Calculated properties

## Ag2HgSnTe2Se2 (space group C2)
r2SCAN+rVV10 results
cell volume per atom: 30.2 Å³ per atom

## orthorhombic Ho(TeO₃)Cl (space group Pnma, #62)
r²SCAN results
cell volume per atom: 19.3 Å³ per atom
observed: volume = 19.18 Å³/atom (diffraction)

## orthorhombic NiCrO₄ (space group Cmcm, #63)
r2SCAN+U results
cell volume per atom: 11.6 Å³ per atom
observed: volume = 11.57 Å³/atom (diffraction)

## monoclinic Sc₂O₂(SeO₃) (space group P2₁/c, #14)
r²SCAN results
cell volume per atom: 13.4 Å³ per atom

## monoclinic Na₂MgSiO₄ (space group Pc, #7)
r²SCAN results
cell volume per atom: 12.6 Å³ per atom
observed: volume = 12.65 Å³/atom (diffraction)

## Sr2NBr (space group R-3m)
r²SCAN results
cell volume per atom: 24.5 Å³ per atom
observed: volume = 24.37 Å³/atom (diffraction)

## monoclinic BaAgNiF₆ (space group C2, #5)
r2SCAN+U results
cell volume per atom: 16.6 Å³ per atom

## cubic CsSrCl₃
r2SCAN+rVV10 results
cell volume per atom: 35.6 Å³ per atom

## cubic RbCd₁₃ (space group Fm-3c, #226)
r²SCAN results
cell volume per atom: 23.9 Å³ per atom

## orthorhombic Ca₃Ni₂O₇ (space group Cmc2₁, #36)
r2SCAN+U results
cell volume per atom: 10.9 Å³ per atom

## triclinic Ba₃Bi₂O₆ (space group P-1, #2)
r²SCAN results
cell volume per atom: 21.0 Å³ per atom

## Ge3Se2S (space group C2/m)
r²SCAN results
cell volume per atom: 21.4 Å³ per atom